| Formula | Space group | Method | Volume per atom [Å³ per atom] | experiment |
|---|---|---|---|---|
| Ba3SrTi4O12 | I4mm | r2SCAN | 12.7 | - |
| H₂Mg₃O₄ | P-3m1, trigonal | r2SCAN+rVV10 | 8.5 | - |
| BFe₄Th | P6/mmm, hexagonal | r2SCAN | 13.8 | - |
| C₆N₆O₃ | P2₁, monoclinic | r2SCAN+D4 | 12.9 | - |
| AlFe₁₄Ge | Cmmm, orthorhombic | r2SCAN | 11.9 | - |
| FeLaO₃ perovskite | Pnma, orthorhombic | r2SCAN+U+rVV10 | 12.1 | volume = 12.10 Å³/atom (50 K, diffraction) |
| chalcopyrite BCuSe₂ | I-42d, tetragonal | PBEsol | 16.5 | - |
| tetragonal CeNbO₄ | - | r2SCAN | 13.8 | CeNbO4 (C2/c): volume = 13.54 Å³/atom (100 K, diffraction) |
| Cs2TlF6 | Fm-3m | r2SCAN | 21.4 | - |
| zinc-blende FeN | F-43m | PBEsol | 9.1 | volume = 9.99 Å³/atom (diffraction) |
| Al₇Mg₆ | R-3m, rhombohedral | r2SCAN | 19.1 | - |
| RbSrBO3 | P213 | r2SCAN | 19.1 | - |
| Pd₇Se₂ | P2₁/c, monoclinic | r2SCAN | 15.8 | volume = 15.45 Å³/atom (diffraction) |
| Pd4AuBi | C2/m | r2SCAN | 16.9 | - |
| Ag₃As₂Sr | C2/m, monoclinic | r2SCAN | 21.5 | - |
| α-BLi₃N₂ | - | r2SCAN | 9.3 | volume = 9.45 Å³/atom (diffraction) |